Computed values

Within HSE06, Al3Mg3N5 [Pc] is found to have a volume of 11.1 Å³ per atom.
Within r2SCAN, BaMn3S4 [Pbcm] is found to have a volume of 25.4 Å³ per atom.
Experiment gives Mg2O4Si (Pnma) a volume of 10.37 Å³/atom (295 K, diffraction). Mg2O4Si [R-3] was studied in r2SCAN, where its volume equals 12.4 Å³ per atom.
Within r2SCAN, Co2NaS4 [P2/m] is found to have a volume of 18.0 Å³ per atom.
Within r2SCAN+rVV10, CuNiFeKrS4 [C2/m] is found to have a volume of 19.9 Å³ per atom.
CoCu2Se3 [P6_3/mmc] was studied in r2SCAN+rVV10, where its volume equals 17.8 Å³ per atom.
GaNbO6W [Pbcn] was studied in r2SCAN, where its volume equals 10.8 Å³ per atom.
As measured, O5V2 (Pmmn) has a volume of 12.80 Å³/atom (292 K, diffraction). O5V2 [Pnma] was studied in r2SCAN+U+rVV10, where its volume equals 12.4 Å³ per atom.
Within r2SCAN, Al2B [P2_1/c] is found to have a volume of 13.3 Å³ per atom.
Experimentally, CoMo2S4 (C2/m) has a volume of 15.82 Å³/atom (diffraction). Within r2SCAN, CoMo2S4 [C2/m] is found to have a volume of 15.8 Å³ per atom.
CrNi2O5 [I4_1/amd] was studied in r2SCAN+U, where its volume equals 11.6 Å³ per atom.
MgO5SiTe [R-3] was studied in r2SCAN+rVV10, where its volume equals 14.1 Å³ per atom.